## NbRu₃Al₂ in Cmmm, orthorhombic, (010) face, thickness t = 12.7 Å
PBEsol results
work function Φ: 4.72 eV

## Ti in P6/mmm, (11-20) surface, 11.3 Å film
PBE results
work function Φ: 4.42 eV
observed: Ti (P63/mmc): work function = 4.33 eV

## TaSiC2 in P3m1, (11-20) surface, 4.8 Å film
LDA results
work function Φ: 4.38 eV

## B33 HfNi in Cmcm, (001) surface, 4.1 Å film
PBE results
work function Φ: 4.05 eV